DFT (PBEsol) gives the (001) surface plane of CaLaSe2 (I41/amd, No. 141) (11.9 Å thick) a surface formation energy of 0.5 J/m².
hybrid DFT (HSE06) gives the (10-11) surface plane of Pd4Cu3Al2 (P-3m1, No. 164) (9.9 Å thick) a calculated bandgap energy of 0.0 eV.
DFT (PBEsol) predicts that a (010) thin film of Mn2Ir (roughly 7 Å in thickness, outermost Ir sites occupied by Co) (remark: doubtful) has an avg. NN distance r_NN of 2.418 Å, a vertical distance between the top and bottom atoms of 5.360 Å and a nearest-neighbour separation between a substitutional atom and the host film of 2.361 Å.
hybrid DFT (HSE06) predicts that the (0001) surface plane of Ni3Sn-type UPt3 (7.4 Å thick) has a calculated bandgap energy of 0.0 eV. In the lab, bulk UPt3 (P63/mmc) shows a band gap of 0 eV (a metal, no gap).
DFT (PBEsol) predicts that Cd2Hg2SSe3 (Pm, No. 6) has a calculated HOMO-LUMO gap of 0.000 eV.
DFT (PBEsol) predicts that Pd substituting for Rh in CrFeRh4Ga2 (P4/mmm, No. 123) (on 1 of 16 sublattice sites) has a ΔE_sub of 0.3 eV.
hybrid DFT (HSE06) gives a neutral As self-interstitial in ordered GaP0.75As0.25 (Pm, No. 6) (32-atom supercell) a calculated largest energy gap near the Fermi level of 0.420 eV, a calculated HOMO-LUMO gap of 0.420 eV, a net spin magnetic moment per cell of 1 μ_B and a largest local magnetic moment (spin contribution) of 0.288 μ_B. As measured, GaP0.75As0.25 (alloy, F-43m) has a band gap of 2.12 eV (300 K, indirect, single-crystal epitaxial film, optical measurement).
DFT (r2SCAN) gives PbSnRu2O6 (R3, No. 146) an a-axis length of 5.482 Å and a cell parameter along the c axis of 14.15 Å.
hybrid DFT (HSE06) gives ScAg2Zn (P4mm, No. 99) an electronic density of states near the Fermi level (within about 0.4 eV) of 0.439 states/eV per atom.
hybrid DFT (HSE06) gives the (010) surface plane of In2F3 (C2/m, No. 12) (6.5 Å thick) an E_vac − E_CBM of 3.6 eV.
DFT (r2SCAN) gives the (100) surface plane of Mg2CdZnSe4 (I-42m, No. 121) (5.9 Å thick) a surface formation energy of 1.1 J/m².
r²SCAN+D3(BJ) predicts that As substituting for Se (site 3 of 3) in Ta2PdSe6 (C2/m, No. 12) (on 1 of 30 sublattice sites) has an electronic density of states near the Fermi level (within about 0.4 eV) of 0.195 states/eV per atom.
DFT (PBEsol) gives a (110) thin film of Fe4CoAl (ca. 8 Å thick) an electronic density of states near the Fermi level (within about 0.2 eV) of 0.913 states/eV per atom, a spin polarization ratio near the Fermi energy of -42.22 % and a largest local magnetic moment (spin contribution) of 2.693 μ_B.
DFT (PBEsol) gives Sc2ZrPd3 (P4/mmm, No. 123) an electronic density of states near the Fermi level (within about 0.2 eV) of 0.842 states/eV per atom, a C11 of 123.9 GPa, a C12 of 136.0 GPa, a C13 of 128.3 GPa, a C33 of 167.4 GPa and a C44 of 46.50 GPa.
DFT (PBEsol) predicts that BaRhBiO6 (P312) has an a-axis length of 5.424 Å, a cell parameter along the c axis of 5.669 Å, a ρ_calc of 6.269 g/cc, an avg. NN distance r_NN of 2.045 Å and a shortest interatomic contact of 1.942 Å.
DFT (r2SCAN) gives a neutral P-on-Ga antisite (site 1 of 3) in Ga3Al2P4Sb (Imm2, No. 44) (50-atom supercell) a calculated largest energy gap near the Fermi level of 0.328 eV and a calculated HOMO-LUMO gap of 0.328 eV.